ordered Sr$_{0.5}$Ca$_{0.5}$RuSi$_{0.25}$Ge$_{0.75}$ (I4mm, no. 107), +1.6% isotropic strain within the (001) plane by HSE06 -> atomic volume 22.2 Å^3/atom
ZrSc2Pt3Pd3In3 (Imm2), +1% biaxial strain in the (100) plane by HISS -> atomic volume 17.7 Å^3/atom
GaAl$_{6}$As$_{5}$Bi$_{2}$ (R3m, no. 160) by GFN1-xTB (tight binding) -> atomic volume 25.9 Å^3/atom
rhombohedral graphite (carbon) (R-3m, no. 166) by optB88-vdW -> atomic volume 8.8 Å^3/atom; vs experiment: volume = 8.74 Å³/atom (diffraction)
ZrVP (I4/mmm, no. 139) by HSE06 -> atomic volume 15.2 Å^3/atom; vs experiment: ZrVP (Pnma): volume = 15.39 Å³/atom (diffraction)
Mg3ZnO4 (C2/m), +0.8% biaxial strain in the (010) plane by PET-OMat-S (machine-learned potential) -> atomic volume 9.9 Å^3/atom
NbCdI$_{4}$ (C2/m, no. 12) by HSE06+D3(BJ) -> atomic volume 31.1 Å^3/atom
Ag$_{4}$CuIn (P3m1, no. 156) by PBEsol -> atomic volume 16.8 Å^3/atom
Mg3SOSe (Cc, #9) by HSE06 -> atomic volume 19.3 Å^3/atom
molybdenum monoarsenide (Cmcm, no. 63) by AM05 -> atomic volume 16.0 Å^3/atom
Al2BiSbO8 (Immm) by r2SCAN -> atomic volume 10.7 Å^3/atom
BaCaMg (P4/nmm, no. 129) by HSE06 -> atomic volume 43.1 Å^3/atom
W$_{3}$Rh (Pm-3m, no. 221) by SevenNet-l3i5 (machine-learned potential) -> atomic volume 15.8 Å^3/atom
ZnYGaSn (Pmmm) by MACE-MPA-0 (machine-learned potential) -> atomic volume 21.2 Å^3/atom
Ta$_{2}$Se$_{3}$ (P2$_{1}$/m, no. 11), -2% isotropic strain within the (010) plane by r2SCAN -> atomic volume 19.8 Å^3/atom
BaFBr (Pnma) by r2SCAN -> atomic volume 31.5 Å^3/atom; vs experiment: BaFBr (P4/nmm): volume = 25.20 Å³/atom (diffraction)
Pb4MgS3Se2 (I4mm) by r2SCAN+rVV10 -> atomic volume 25.9 Å^3/atom
Zr2PS2 (C2/m) by optPBE-vdW -> atomic volume 21.6 Å^3/atom
TaGeSi (Fdd2) by r2SCAN -> atomic volume 15.4 Å^3/atom
BSi$_{2}$P (I-42d, no. 122), under uniaxial strain of -1.2% in the [100] direction by PET-MAD-S 1.6+D3(BJ) (machine-learned potential) -> atomic volume 14.9 Å^3/atom
BaPdGe$_{3}$ (I4mm, no. 107) by SevenNet-l3i5 (machine-learned potential) -> atomic volume 22.5 Å^3/atom
yttrium orthoaluminate (P3m1, no. 156), -1% isotropic strain within the (0001) plane by GAM -> atomic volume 13.1 Å^3/atom; vs experiment: unstrained YAlO3 (P63/mmc): volume = 12.34 Å³/atom (diffraction)
Sr2CuIn3 (Cm) by HSE06 -> atomic volume 27.9 Å^3/atom
ScPt2Ag (I4/mmm) by HSE06 -> atomic volume 16.5 Å^3/atom
Y$_{2}$Si$_{3}$Al$_{3}$ (Pmmm, no. 47) by r2SCAN+SOC -> atomic volume 18.4 Å^3/atom
NiS$_{6}$F$_{2}$ (C2/m, no. 12) by rVV10 -> atomic volume 19.1 Å^3/atom
BaNi$_{2}$SbAs (I4mm, no. 107) by PBEsol -> atomic volume 20.8 Å^3/atom
NbMo$_{2}$Al$_{9}$ (Fmmm, no. 69) by PBEsol -> atomic volume 15.1 Å^3/atom
Ge$_{2}$Si (I4$_{1}$/amd, no. 141), -1% isotropic strain within the (110) plane by PBEsol -> atomic volume 21.5 Å^3/atom
MgPb$_{3}$SnS$_{5}$ (R3m, no. 160) by r2SCAN -> atomic volume 24.4 Å^3/atom
Sn2SiC (Cm) by r2SCAN -> atomic volume 21.5 Å^3/atom
HgGaBr$_{4}$ (P-1, no. 2), P = 1.5 GPa by HSE06+D3(BJ) -> atomic volume 28.0 Å^3/atom